compound	symmetry	system	experimental value	theory	volume [Å³ per atom]
Bi$_2$O$_2$Te	I4/mmm	-0.5% axial strain in the [110] direction	-	HSE06	20.0
Ba$_2$FePtO$_6$	Fm-3m	-	-	SevenNet-0 (machine-learned potential)	13.5
Zn8Se3Te5	P3m1	-	-	Stillinger-Weber (force field)	26.3
LaLuAl$_2$O$_6$	P4/mmm	under 6 GPa pressure	-	PET-OMAD-S (machine-learned potential)	10.1
CHF$_3$	P6$_3$	under 8 GPa pressure	-	r2SCAN+D3(BJ)	8.4
Bi	Pnma	under 2 GPa pressure	Bi (R-3m) at ambient pressure: volume 34.99 Å³/atom (4 K, diffraction)	LDA	31.3
Mn$_8$Ge	I4/mmm	(001)-plane biaxial strain: -1.6%	-	r2SCAN	10.7
Mg$_3$Y$_4$Ga	P4/mmm	-	-	r2SCAN	26.3
LiZnBN$_2$	I-4m2	-	-	PBEsol	11.9
GeSbTe$_3$	R-3	-	-	r2SCAN+D3(BJ)	32.5
CdFe$_2$O$_4$	Imma	-	-	PET-OMat-S (machine-learned potential)	12.3
Ta$_3$W$_2$Mo	Cmmm	(100)-plane biaxial strain: +0.5%	-	EAM (force field)	16.8
C$_5$H$_8$NO$_3$PS	P2$_1$/c	-	volume 10.40 Å³/atom (200 K, diffraction)	rVV10	10.2
Yb4SiSe3	Fmmm	-	-	PBEsol	23.5
Cu$_{13}$Co$_2$	C2/m	-	-	PBEsol	11.2
InAl3SbAs3	Pmm2	-	-	BEEF-vdW	26.8
Hf$_2$ZrVN$_4$	Pmmm	-	-	PET-OMat-S (machine-learned potential)	11.2
Ba$_6$AlBiSb	P-6	-	-	r2SCAN	43.8
Si5CSn4	R3m	-0.5% biaxial strain in the (11-20) plane	-	PET-OMAD-S (machine-learned potential)	23.0
Mo$_5$Co$_3$Ni$_2$	Cm	under 10 GPa pressure	-	r2SCAN	12.4
C$_{18}$H$_{10}$F$_6$	P-1	-	volume 10.45 Å³/atom (183 K, diffraction)	r2SCAN+D3(BJ)	10.0
Ga$_4$AlBAs$_6$	P3m1	(11-20)-plane biaxial strain: -1%	-	SevenNet-0 (machine-learned potential)	21.6
PbCdSTe	R3m	-	-	SCAN	34.4
TiPd2In	P4/mmm	-	-	HSE12s	16.6